First-principles data

Rb2BeS2 [Ibam] was studied in DFT-HSE06, where its theoretical E_gap equals 4.06 eV. Within our DFT code (r2SCAN), CuInSe2 containing 10^15 Na atoms/cm³, grown at 350 °C, anion richness 1 (0 = anion-poor, 1 = anion-rich) and copper share 1 is found to have a common logarithm of the number of holes per cubic centimeter of 21.05, a log10 of the compensating charge concentration in cm⁻³ of 17.86 and a chemical potential excess over saturation of -0.321 eV. Within DFT-PBE, IrBe [Cmcm] is found to have a net magnetization of 0.00 μB/atom. BaMo3B3 [Pm-3n] was studied in DFT-r2SCAN, where its mean atomic volume equals 16.3 Å³ per atom. The (11-21) surface plane of ThAu2 [P6/mmm] was studied in DFT-PBE, where its surface energy γ equals 1.21 J/m². WS2, doped with 10^20.55 cm⁻³ Nb, grown at 1100 °C with anion share 0.78 was studied in VASP (PBEsol), where its common logarithm of the number of holes per cubic centimeter equals 20.55 and its chemical potential excess over saturation equals -0.284 eV. Within DFT-r2SCAN, the (001) surface plane of PrCoGe [P4/nmm] is found to have a workfunction of 2.12 eV. Pt5In3 [Immm] was studied in DFT-r2SCAN, where its net magnetization equals 0.00 μB/atom. Si: silicon with 1 P and 2 Sb added, and 4 Si removed, in charge state +2, structure c15797 was studied in our DFT code (PBEsol), where its energy relative to the initial configuration equals -0.33 eV. Within r2SCAN+rVV10, Cs2Pd3PtSb4 [P2] is found to have a net magnetization of 0.00 μB/atom. Experimentally, MoNiP (P-62m) has a volume of 12.24 Å³/atom (diffraction). MoNiP [P-62m] was studied in DFT-r2SCAN, where its mean atomic volume equals 12.1 Å³ per atom. CeRuGe [P4/nmm] was studied in DFT-r2SCAN, where its maximum atomic magnetic moment μ_max equals 0.94 μ_B, its magnetization equals 0.22 T, its abs((N_↑ − N_↓)/(N_↑ + N_↓)) at EF equals 22 % and its lowest energy among non-FM spin configurations, referenced to FM equals 2 meV per magnetic atom. Within DFT-PBE, the (001) surface plane of KRh2Pb2 [I4/mmm] is found to have a workfunction of 1.53 eV. The (110) surface of KPt [Cmcm] was studied in DFT-PBE, where its workfunction equals 2.08 eV. The (010) surface plane of LaRh [Cmcm] was studied in r2SCAN+rVV10, where its workfunction equals 2.85 eV. The (110) surface plane of LiAuSb [F-43m] was studied in DFT-r2SCAN, where its workfunction equals 4.47 eV. As measured, CsNbO3 (P21/c) has a volume of 18.67 Å³/atom (diffraction). Within r2SCAN+rVV10, caesium niobate [P-1] is found to have a mean atomic volume of 19.6 Å³ per atom. In experiments on YIr2Si2 (P4/nmm), the volume is 16.12 Å³/atom (293 K, diffraction). YIr2Si2 [P4/nmm] (compare: structure) was studied in DFT (LDA), where its LDA equilibrium volume equals 16.05 Å³ per atom and its E_f (LDA) equals -1.113 eV per atom. 10 µm of 2H-AlN, doped to 1e16 cm⁻³ was studied in DFT-PBEsol, where its energy relative to the phase-separated binaries equals 0.0 meV/atom. a solid solution of 30 mol% CuGaSe2 in CuInSe2, Zn-doped at a level of 10^17 cm⁻³, after growth at 600 °C with anion share 1 and Cu share 1 was studied in HSE (33% exact exchange) defect energies with mass action (remark: in holes, at the solubility limit), where its log10 of the doping limit in cm⁻³ equals 19.71. The (0001) surface plane of GdCu5 [P6/mmm] was studied in RPBE, where its DFT-RPBE NH3 dissociation barrier starting from the gas-phase molecule equals 0.37 eV, its dissociation barrier of adsorbed NH3 (RPBE) equals 0.96 eV, its RPBE transition-state energy for NH3 dissociation equals 0.37 eV, its RPBE E_ads(NH3, molecular) equals -0.59 eV and its DFT-RPBE energy of side-by-side NH3 dissociation products equals -0.40 eV. Na5InO4 [Pmmn] was studied in DFT-r2SCAN, where its formation energy equals -1.56 eV per atom. In experiments on TlSbTe2 (R-3m), the volume is 32.93 Å³/atom (diffraction). Within r2SCAN+rVV10, TlSbTe2 [R-3m] is found to have a mean atomic volume of 33.3 Å³ per atom. A He interstitial defect in TiNiAl5 [P4/mmm] was studied in DFT-r2SCAN, where its net cell magnetic moment change ΔM for one added He atom equals 0.00 μ_B. ThNF [P4/nmm] was studied in r2SCAN+D4, where its mean atomic volume equals 16.2 Å³ per atom. Within DFT-r2SCAN, LuSnSbO6 [P21/c] is found to have a volumetric mass density of 7.68 g/cm^3, a decomposition energy (negative if stable) of 46 meV/atom and an E_coh of 5.33 eV per atom. Within our DFT code (PBEsol), InP: InP with 1 Si and 2 H added, and 2 In removed, structure 032d8b is found to have an energy relative to the initial configuration of -0.10 eV. Within DFT-PBE, Cu Σ5(210) with B and Nb is found to have an interfacial separation energy of 2.98 J/m², a segregation energy E_seg of -1.69 eV per solute, a segregation energy of the most weakly bound solute of -2.06 eV and a grain boundary excess length of 0.951 Å. La2CuNbO6 [P21/c] was studied in DFT-r2SCAN, where its formation energy equals -2.98 eV per atom. The (110) surface of LaRh3Si2 [Imma] was studied in r2SCAN+rVV10, where its surface energy γ equals 2.14 J/m². The (100) surface plane of KPd3H [Pm-3m] was studied in r2SCAN+rVV10 (remark: perhaps lowered by a distortion), where its surface energy γ equals 0.57 J/m². AgSb2Te4 [R3m] was studied in r2SCAN+rVV10, where its decomposition energy (negative if stable) equals 67 meV/atom and its electronic density of states at the Fermi level N(EF) equals 0.56 per eV per atom.